DFT results

| compound | space group | system | theory | V/N [Å³/atom] | experiment |
|---|---|---|---|---|---|
| CsCl-type CsBr | Pm-3m | - | MS0 | 41.4 | - |
| FeInPb | Ima2 | - | MACE-MPA-0 (machine-learned potential) | 21.0 | - |
| ordered Cd0.25Hg0.25Zn0.5S | P1 | - | DFT-r2SCAN | 22.5 | - |
| CoGe2 | Cmce | ε_[100] = +2%, uniaxial | DFT-r2SCAN | 14.2 | - |
| Ca3Au2AgIn3 | P-62m | - | DFT-PBEsol | 23.0 | - |
| TaNb3Ni8 | P3m1 | +0.5% biaxial strain in the (10-10) plane | DFT-PBEsol | 12.5 | - |
| Au4CuIn4 | I-42m | - | DFT-PBEsol | 20.0 | - |
| Ru2NiCuAl2 | P4mm | - | DFT-r2SCAN | 12.6 | - |
| TaSi6C3Ge4 | R3m | - | GFN1-xTB (tight binding) | 17.3 | - |
| Ti5Mo4 | P-3m1 | (10-10)-plane biaxial strain: +1.2% | DFT-r2SCAN | 16.2 | - |
| HfTa3V4 | P4/mmm | - | DFT-r2SCAN | 16.2 | - |
| CuFeBr2I2 | P1 | (010)-plane biaxial strain: -1% | r2SCAN+rVV10 | 30.9 | - |
| Pb4ZnSeTe4 | R3m | - | DFT-r2SCAN | 40.5 | - |
| γ-MoNi3 | - | (001)-plane biaxial strain: +2.4% | HSEsol | 11.5 | unstrained MoNi3 (Pmmn): volume = 11.90 Å³/atom (diffraction) |
| In3Ga3N3PAs2 | P1 | 4.5 GPa | DFT-PBEsol | 17.5 | - |
| RbH2I | Pmmn | - | PET-MAD-S 1.6+D3(BJ) (machine-learned potential) | 28.0 | - |
| LaIrPd | Imma | - | PET-MAD-S 1.6 (machine-learned potential) | 19.5 | - |
| PbTe | Pm-3m | at 3 GPa | r2SCAN+SOC | 29.6 | PbTe (Fm-3m) at ambient pressure: volume = 29.18 Å³/atom (diffraction) |
| Ti3W | Immm | - | DFT-PBEsol | 16.2 | - |
| Ba5SnS6 | C2/m | (100)-plane biaxial strain: +1.5% | PET-OMat-S (machine-learned potential) | 32.8 | - |
| ordered Hg0.5Cd0.5Se0.5Te0.5 | P-4m2 | - | DFT-PBEsol | 31.5 | - |
| Cu6MoO8 | Pm-3 | -3.6% uniaxial strain along [110] | DFT-PBEsol | 10.6 | - |
| ordered In0.75Al0.25Sb0.25P0.5As0.25 | Ima2 | (001)-plane biaxial strain: +2% | DFT-PBEsol | 27.3 | - |
| Zn6S3Se2Te | R3m | - | DFT-PBEsol | 21.7 | - |
| Co2Pt2Cu3 | C2/m | (001)-plane biaxial strain: -0.75% | EAM (force field) | 12.0 | - |
| CuAu-ordered GaP0.5As0.5 | - | - | PBEsol+D3(BJ) | 21.2 | - |
| ordered Fe7Al0.5Ga0.5 | Cmmm | - | DFT-r2SCAN | 11.9 | - |
| CrMnPt6 | P4/mmm | -2% biaxial strain in the (110) plane | DFT-PBEsol | 14.2 | - |
| ordered Ru3Al2Si0.5Ge0.5 | C2/m | ε_[100] = -1%, uniaxial | DFT-PBEsol | 12.9 | - |
| Fe3N8 | R-3m | spins parallel | DFT-PBEsol | 8.8 | - |
| Ti4GaSn | P-6m2 | (0001)-plane biaxial strain: +1% | DFT-PBEsol | 16.9 | - |
| La2PbI2 | R-3m | - | r2SCAN+rVV10 | 40.6 | - |